Task: estimate the r²SCANh result for the point defect V_O⁰ (next to 1 Bi, 1 In and 1 Ir) in IrIn₂BiO₈ (space group Cmmm, orthorhombic) (24-atom cell) (remark: not the ground state).
Answer: computed gap between filled and empty levels 1.010 eV, net spin moment of the cell 4 μB and largest spin moment on one atom 0.980 μB

Q: What does r²SCAN+rVV10 give for the point defect Sᵢ⁰ in MgTl₂SnS₄ (space group I-42m, tetragonal) (32-atom cell, from the pure elements)?
A: The defect formation energy is 1.15 eV.

Q: What does DFT-HSE06 give for Tl2PdFBr3 (space group Amm2)?
A: The computed gap between filled and empty levels is 1.615 eV.

Task: estimate the DFT-HSE06 result for LaYFe2CGe2 (space group Cm) (remark: doubtful: it includes the strain energy of another functional's geometry).
Answer: energy of formation -0.21 eV/atom

Q: What does TASK give for the (11-20) surface plane of KRhF₆ (space group R-3m, rhombohedral) (3.8 Å film)?
A: The density of states within about 0.2 eV of the Fermi level is 0.806 states/eV per atom, the spin polarisation near the Fermi level is -100 % and the largest spin moment on one atom is 1.289 μB.

Task: estimate the DFT-PBEsol result for LaZn₄ (space group Cmcm, orthorhombic).
Answer: volume 18.8 Å³/atom
In experiments on it, the volume is 20.01 Å³/atom (296 K, diffraction).

Task: estimate the MVS result for a neutral Pt vacancy (next to 6 Te) in Pt5Se6Te4 (space group P-1) (30-atom cell).
Answer: density of states within about 0.4 eV of the Fermi level 0.292 states/eV per atom

Q: What does TPSS give for the point defect As_Si (next to 2 Ir, 2 Ni, 2 Pt and 2 Si) in IrPtNi₂Si₄ (space group Pm, monoclinic) (6.25% As)?
A: The density of states within about 0.4 eV of the Fermi level is 0.288 states/eV per atom.

Task: estimate the DFT-PBEsol result for a (100)-oriented film of IrZn₈ (about 8 Å thick ({110} on the underlying cubic axes), with Cd for the outermost Zn).
Answer: work function 4.05 eV

Q: What does DFT-PBEsol give for a (110)-oriented film of Ti₂TaIr (about 9 Å thick, with Co for the outermost Ir)?
A: The mean distance to the nearest neighbour is 2.550 Å, the height between the outermost atoms is 6.530 Å and the distance from a replaced site to the nearest atom of the rest of the film is 2.405 Å.

Task: estimate the optB88-vdW result for the (010) surface plane of Ca₃PdNi (space group P2₁/m, monoclinic) (4.2 Å film).
Answer: surface energy 0.94 J/m2

Q: What does r²SCAN-L give for the point defect Pb_Zn (site 3 of 3) in wadsleyite-type zinc orthosilicate (1 in 8) (remark: doubtful: it includes the strain energy of another functional's geometry)?
A: The substitution energy is 2.37 eV.

Task: estimate the SevenNet-0 (machine-learned potential) result for BaSr₂CaO₄ (space group P4/mmm, tetragonal).
Answer: elastic Debye temperature 382.6 K

Task: estimate the DFT-HSE06 result for Sc₂Pt₅Zn (space group Pbam, orthorhombic).
Answer: density of states within about 0.4 eV of the Fermi level 0.109 states/eV per atom

Task: estimate the DFT-PBEsol result for Ba₄Sr₄SiGe₃ (space group P-43m, cubic).
Answer: energy of formation -0.43 eV/atom

Task: estimate the MACE-MPA-0 (machine-learned potential) result for Co₂Pt₂NiAl (space group C2/m, monoclinic).
Answer: shear modulus (Hill average) 79.49 GPa, Young's modulus (Hill average) 211.6 GPa, Poisson's ratio (Hill average) 0.331, longitudinal speed of sound in a polycrystal 5.011 km/s, transverse speed of sound in a polycrystal 2.519 km/s and elastic Debye temperature 356.6 K

Q: What does DFT-PBEsol give for the point defect B_C in Ti₄ZnGeC₂ (space group P-6m2, hexagonal) (1 in 8)?
A: The substitution energy is 1.37 eV.

Task: estimate the DFT (LDA) result for YGaI₄ (space group C2/m, monoclinic).
Answer: lowest optical phonon at the zone centre (negative if imaginary) 34.32 cm⁻¹

Q: What does DFT-HSE06 give for the (001) surface plane of Ga₄SiO₈ (space group C2/m, monoclinic) (7.5 Å film)?
A: The ionization energy is 7.72 eV.

Q: What does DFT (LDA) give for MgZn2S2Se (space group Imm2)?
A: The hole mass (harmonic mean over directions) is 0.429 m_e.

Task: estimate the r²SCAN+D3(BJ)+SOC result for the (10-10) surface of Sc3RhAl3Sn2 (space group P-62m) (6.0 Å film).
Answer: work function 3.88 eV

Task: estimate the BEEF-vdW result for ZnSiPAs (space group I2₁2₁2₁, orthorhombic).
Answer: computed widest gap near the Fermi level 1.314 eV and computed gap between filled and empty levels 1.314 eV

Q: What does DFT-r2SCAN give for the point defect Pt_Zn in indium gallium zinc oxide (space group R3m, rhombohedral) (1 in 4)?
A: The computed gap between filled and empty levels is 0.272 eV.

Q: What does optPBE-vdW give for the point defect V_Sr⁰ (site 2 of 2) in Sr₂Au₃Ag (space group Cm, monoclinic) (24-atom cell)?
A: The density of states within about 0.4 eV of the Fermi level is 0.298 states/eV per atom.

Task: estimate the vdW-DF-cx result for Ni4Cu3Al7 (space group Amm2).
Answer: density of states within about 0.4 eV of the Fermi level 0.271 states/eV per atom

Task: estimate the DFT-HSE06 result for PbAl₂ZrO₆ (space group P-3m1, trigonal).
Answer: volume 12.2 Å³/atom

Q: What does PET-OMat-S (machine-learned potential) give for the (100) surface of KFeAgF6 (space group C2) (8.8 Å film)?
A: The surface energy is 0.32 J/m2.

Task: estimate the DFT-HSE06 result for Mg₂Zn₈Se₈TeS (space group C2, monoclinic).
Answer: volume 23.9 Å³/atom

Q: What does DFT (LDA) give for a neutral Ge vacancy in GeSiO4 (space group P-421m) (24-atom cell, from the pure elements) (remark: doubtful: it includes the strain energy of another functional's geometry)?
A: The defect formation energy is 10.96 eV.

Q: What does DFT (LDA) give for Ti₄VMo (space group Amm2, orthorhombic)?
A: The density of states within about 0.4 eV of the Fermi level is 1.614 states/eV per atom.

Task: estimate the DFT-PBEsol result for the (100) surface of ZrNiSi2 (space group Cmcm) (9.2 Å film).
Answer: density of states within about 0.2 eV of the Fermi level 0.477 states/eV per atom

Q: What does DFT-HSE06 give for Fe2HfF8 (space group I-42m)?
A: The computed band gap is 4.05 eV.